{"formula": "SrAl2Te4 (strontium aluminum telluride)", "sg": "I422, tetragonal", "xc": "r2SCAN", "cell parameter a [angstrom]": 8.400, "c-axis length [angstrom]": 6.717, "calculated density [g/cc]": 4.568, "mean nearest-neighbor separation [angstrom]": 2.763, "shortest Sr–neighbor distance in the first coordination shell [angstrom]": 3.539, "maximum first-shell bond length around strontium [angstrom]": 3.539}
{"formula": "PdAu2Zn2", "sg": "R-3m", "case": "-0.5% biaxial strain in the (0001) plane", "xc": "r2SCAN", "cell parameter a [angstrom]": 4.288, "c-axis length [angstrom]": 14.51, "calculated density [g/cc]": 13.61, "mean nearest-neighbor separation [angstrom]": 2.617, "shortest Au–neighbor distance in the first coordination shell [angstrom]": 2.610, "maximum first-shell bond length around gold [angstrom]": 3.288}
{"formula": "γ-CuI", "sg": "F-43m", "case": "at 1 GPa", "xc": "PBEsol", "cell parameter a [angstrom]": 5.900, "calculated density [g/cc]": 6.160, "mean nearest-neighbor separation [angstrom]": 2.555, "shortest I–neighbor distance in the first coordination shell [angstrom]": 2.555, "maximum first-shell bond length around iodine [angstrom]": 2.555, "relative volume change [%]": -1.843, "observed": "CuI (cubic, F-43m) at ambient pressure: density = 5.67 g/cm³ (298 K); CuI (marshite, sphalerite type, F-43m) at ambient pressure: a = 6.051 Å (299 K, X-ray diffraction)"}
{"formula": "In4BP4Sb", "sg": "R3m", "case": "at 3 GPa", "xc": "r2SCAN", "cell parameter a [angstrom]": 4.029, "c-axis length [angstrom]": 50.56, "calculated density [g/cc]": 5.016, "mean nearest-neighbor separation [angstrom]": 2.434, "average nearest-neighbor distance at the 4-coordinate In site [angstrom]": 2.537}
{"formula": "V-Ga compound VGa3", "sg": "I4/mmm, tetragonal", "xc": "r2SCAN", "cell parameter a [angstrom]": 3.698, "c-axis length [angstrom]": 8.412, "calculated density [g/cc]": 7.508, "mean nearest-neighbor separation [angstrom]": 2.615}
{"formula": "Cs2MoF5 (cesium molybdenum fluoride)", "sg": "P4/mmm, tetragonal", "xc": "HSE06", "remark": "not the ground state", "cell parameter a [angstrom]": 6.755, "c-axis length [angstrom]": 4.167, "calculated density [g/cc]": 3.989, "mean nearest-neighbor separation [angstrom]": 2.329, "shortest F–neighbor distance in the first coordination shell [angstrom]": 2.034, "maximum first-shell bond length around fluorine [angstrom]": 2.083}
{"formula": "potassium sulfhydrate", "sg": "P21/m, monoclinic", "case": "+1.2% (001) biaxial strain", "xc": "r2SCAN", "cell parameter a [angstrom]": 4.407, "b-axis lattice constant [angstrom]": 4.987, "c-axis length [angstrom]": 6.565, "calculated density [g/cc]": 1.692, "mean nearest-neighbor separation [angstrom]": 1.879, "shortest H–neighbor distance in the first coordination shell [angstrom]": 1.345, "observed": "KHS (P21/m): a = 4.306, b = 4.91, c = 6.538 Å (4 K, neutron powder diffraction, on the paper's own axes); unstrained KHS (rhombohedral, R-3m): density = 1.69 g/cm³ (directly measured, not from X-rays)"}
{"formula": "Li2LuO6Br", "sg": "R-3, rhombohedral", "case": "at 8 GPa", "xc": "r2SCAN", "cell parameter a [angstrom]": 4.888, "c-axis length [angstrom]": 14.38, "calculated density [g/cc]": 6.105, "mean nearest-neighbor separation [angstrom]": 1.830, "average nearest-neighbor distance at the 6-coordinate Br site [angstrom]": 1.764}
{"formula": "CdI2-type VI2", "sg": "P-3m1", "case": "+1.5% uniaxial strain along [1-100]", "xc": "HSE06+D3", "cell parameter a [angstrom]": 4.145, "c-axis length [angstrom]": 6.842, "calculated density [g/cc]": 5.018, "mean nearest-neighbor separation [angstrom]": 2.853, "shortest V–neighbor distance in the first coordination shell [angstrom]": 2.853, "maximum first-shell bond length around vanadium [angstrom]": 2.868, "observed": "unstrained VI2 (CdI2 type, P-3m1): a = 4.06, c = 6.75 Å (298 K); unstrained VI2 (P-3m1): density = 5.25 g/cm³ (X-ray density)"}
{"formula": "NaLiBe2Sb2 (sodium lithium beryllium antimonide)", "sg": "P-3m1, trigonal", "case": "+3.6% [11-20] uniaxial strain", "xc": "PBEsol", "cell parameter a [angstrom]": 4.144, "c-axis length [angstrom]": 7.811, "calculated density [g/cc]": 4.084, "mean nearest-neighbor separation [angstrom]": 2.630, "shortest Be–neighbor distance in the first coordination shell [angstrom]": 2.479, "maximum first-shell bond length around beryllium [angstrom]": 2.752}
{"formula": "ZnHfN2", "sg": "P3m1", "xc": "r2SCAN", "cell parameter a [angstrom]": 3.239, "c-axis length [angstrom]": 5.280, "calculated density [g/cc]": 9.410, "mean nearest-neighbor separation [angstrom]": 2.029, "smallest separation between any zinc atom and another atom [angstrom]": 1.934}
{"formula": "Zr3S4Te2", "sg": "P-3m1, trigonal", "case": "+0.5% (0001) biaxial strain", "xc": "r2SCAN+rVV10", "cell parameter a [angstrom]": 3.787, "c-axis length [angstrom]": 18.60, "calculated density [g/cc]": 4.723, "mean nearest-neighbor separation [angstrom]": 2.644, "shortest Te–neighbor distance in the first coordination shell [angstrom]": 2.910, "maximum first-shell bond length around tellurium [angstrom]": 2.910}
{"formula": "MAX-phase Ti2AlN", "case": "+0.5% (0001) biaxial strain", "xc": "r2SCAN", "cell parameter a [angstrom]": 2.993, "c-axis length [angstrom]": 13.57, "calculated density [g/cc]": 4.315, "mean nearest-neighbor separation [angstrom]": 2.266, "shortest Al–neighbor distance in the first coordination shell [angstrom]": 2.823, "maximum first-shell bond length around aluminum [angstrom]": 2.993, "observed": "unstrained Ti2AlN (211 MAX phase, P63/mmc): density = 4.25 g/cm³; unstrained Ti2AlN (MAX phase, P63/mmc): a = 2.98, c = 13.61 Å"}
{"formula": "Ba2SrSO6", "sg": "Fm-3m", "case": "at 4.5 GPa", "xc": "r2SCAN", "cell parameter a [angstrom]": 8.094, "calculated density [g/cc]": 6.143, "mean nearest-neighbor separation [angstrom]": 1.991, "shortest Sr–neighbor distance in the first coordination shell [angstrom]": 2.363, "maximum first-shell bond length around strontium [angstrom]": 2.363, "relative volume change [%]": -3.247}
{"formula": "K2Tl3InBr6 (potassium thallium indium bromide)", "sg": "C2, monoclinic", "case": "+0.5% (001) biaxial strain", "xc": "r2SCAN", "cell parameter a [angstrom]": 8.173, "b-axis lattice constant [angstrom]": 14.24, "c-axis length [angstrom]": 8.085, "calculated density [g/cc]": 4.821, "mean nearest-neighbor separation [angstrom]": 3.304, "shortest Br–neighbor distance in the first coordination shell [angstrom]": 3.288}
{"formula": "Cs2Y2S3Te", "sg": "P3m1, trigonal", "case": "-4.5% (0001) biaxial strain", "xc": "r2SCAN", "cell parameter a [angstrom]": 3.997, "c-axis length [angstrom]": 17.00, "calculated density [g/cc]": 4.713, "mean nearest-neighbor separation [angstrom]": 2.956, "shortest Y–neighbor distance in the first coordination shell [angstrom]": 2.738, "maximum first-shell bond length around yttrium [angstrom]": 3.012}
{"formula": "NbMo3C2N2", "sg": "P-3m1, trigonal", "xc": "PBEsol", "cell parameter a [angstrom]": 2.883, "c-axis length [angstrom]": 11.39, "calculated density [g/cc]": 8.768, "mean nearest-neighbor separation [angstrom]": 2.167}
{"formula": "SrAuCuSi2 (strontium gold copper silicide)", "sg": "I-4m2, tetragonal", "case": "-0.8% [001] uniaxial strain", "xc": "r2SCAN", "cell parameter a [angstrom]": 4.295, "c-axis length [angstrom]": 10.04, "calculated density [g/cc]": 7.251, "mean nearest-neighbor separation [angstrom]": 2.618, "shortest Sr–neighbor distance in the first coordination shell [angstrom]": 3.265, "maximum first-shell bond length around strontium [angstrom]": 3.303}
{"formula": "Pb2SnS3", "sg": "P21/m", "xc": "PBEsol", "cell parameter a [angstrom]": 7.171, "b-axis lattice constant [angstrom]": 4.137, "c-axis length [angstrom]": 10.12, "calculated density [g/cc]": 6.960, "mean nearest-neighbor separation [angstrom]": 2.899, "β (conventional cell) [degrees]": 90.05}
{"formula": "SrMg2N2 (strontium magnesium nitride)", "sg": "P-3m1, trigonal", "xc": "r2SCAN", "cell parameter a [angstrom]": 3.610, "c-axis length [angstrom]": 6.348, "calculated density [g/cc]": 3.807, "mean nearest-neighbor separation [angstrom]": 2.276, "mean bond length at the Sr site for 6-fold coordination [angstrom]": 2.744, "observed": "a = 3.622, c = 6.359 Å"}
{"formula": "Ca-Zr-Ir compound CaZrIr2", "sg": "P4/mmm, tetragonal", "xc": "r2SCAN", "cell parameter a [angstrom]": 3.240, "c-axis length [angstrom]": 7.168, "calculated density [g/cc]": 11.38, "mean nearest-neighbor separation [angstrom]": 2.844, "shortest Ca–neighbor distance in the first coordination shell [angstrom]": 3.055, "maximum first-shell bond length around calcium [angstrom]": 3.584}
{"formula": "TiSi3C4", "sg": "Pmm2, orthorhombic", "case": "-0.5% (001) biaxial strain", "xc": "r2SCAN", "cell parameter a [angstrom]": 3.110, "b-axis lattice constant [angstrom]": 6.289, "c-axis length [angstrom]": 4.479, "calculated density [g/cc]": 3.414, "mean nearest-neighbor separation [angstrom]": 1.901, "shortest Ti–neighbor distance in the first coordination shell [angstrom]": 2.004}
{"formula": "Ca3S2Se", "sg": "P-3m1", "xc": "r2SCAN", "cell parameter a [angstrom]": 4.088, "c-axis length [angstrom]": 10.02, "calculated density [g/cc]": 3.014, "mean nearest-neighbor separation [angstrom]": 2.880, "shortest Se–neighbor distance in the first coordination shell [angstrom]": 2.938, "maximum first-shell bond length around selenium [angstrom]": 2.938}
{"formula": "Ti-Ta-Ru-Al compound TiTaRu4Al2", "sg": "P4/mmm, tetragonal", "xc": "r2SCAN", "cell parameter a [angstrom]": 4.314, "c-axis length [angstrom]": 6.100, "calculated density [g/cc]": 10.05, "mean nearest-neighbor separation [angstrom]": 2.638}
{"formula": "HgZn2CdTe4", "sg": "Pm", "xc": "HSE06", "cell parameter a [angstrom]": 6.353, "b-axis lattice constant [angstrom]": 4.482, "c-axis length [angstrom]": 8.993, "calculated density [g/cc]": 6.187, "mean nearest-neighbor separation [angstrom]": 2.702, "β (conventional cell) [degrees]": 90.03}
{"formula": "Ba2LaBiO6 (barium lanthanum bismuth oxide)", "sg": "R-3, rhombohedral", "xc": "r2SCAN", "cell parameter a [angstrom]": 6.264, "c-axis length [angstrom]": 15.06, "calculated density [g/cc]": 6.995, "mean nearest-neighbor separation [angstrom]": 2.260}
{"formula": "Ca2Cd3Se4Te", "sg": "Cm, monoclinic", "case": "+2.25% [100] uniaxial strain", "xc": "HSE06", "cell parameter a [angstrom]": 13.41, "b-axis lattice constant [angstrom]": 5.856, "c-axis length [angstrom]": 9.327, "calculated density [g/cc]": 5.548, "mean nearest-neighbor separation [angstrom]": 2.831, "shortest Cd–neighbor distance in the first coordination shell [angstrom]": 2.739}
{"formula": "HfGeO4", "sg": "I41/a", "xc": "r2SCAN", "cell parameter a [angstrom]": 4.854, "c-axis length [angstrom]": 10.52, "calculated density [g/cc]": 8.443, "mean nearest-neighbor separation [angstrom]": 1.831, "shortest Hf–neighbor distance in the first coordination shell [angstrom]": 2.129, "maximum first-shell bond length around hafnium [angstrom]": 2.258, "observed": "a = 4.862, c = 10.497 Å"}
{"formula": "BeCN2", "sg": "I-4m2, tetragonal", "xc": "r2SCAN", "cell parameter a [angstrom]": 2.971, "c-axis length [angstrom]": 8.587, "calculated density [g/cc]": 2.148, "mean nearest-neighbor separation [angstrom]": 1.355, "shortest C–neighbor distance in the first coordination shell [angstrom]": 1.223, "maximum first-shell bond length around carbon [angstrom]": 1.223}
{"formula": "Ba2SrO3", "sg": "Immm", "case": "+1.5% uniaxial strain along [010]", "xc": "r2SCAN", "cell parameter a [angstrom]": 3.800, "b-axis lattice constant [angstrom]": 5.499, "c-axis length [angstrom]": 11.51, "calculated density [g/cc]": 5.665, "mean nearest-neighbor separation [angstrom]": 2.647, "shortest Ba–neighbor distance in the first coordination shell [angstrom]": 2.692}
{"formula": "Sc-Zr-In compound ScZrIn", "sg": "I4mm, tetragonal", "xc": "r2SCAN", "cell parameter a [angstrom]": 3.358, "c-axis length [angstrom]": 12.18, "calculated density [g/cc]": 6.068, "mean nearest-neighbor separation [angstrom]": 3.109}
{"formula": "Hf2AlSi2 (hafnium aluminum silicide)", "sg": "Immm, orthorhombic", "xc": "r2SCAN", "cell parameter a [angstrom]": 3.846, "b-axis lattice constant [angstrom]": 5.561, "c-axis length [angstrom]": 7.755, "calculated density [g/cc]": 8.815, "mean nearest-neighbor separation [angstrom]": 2.555, "shortest Hf–neighbor distance in the first coordination shell [angstrom]": 2.765}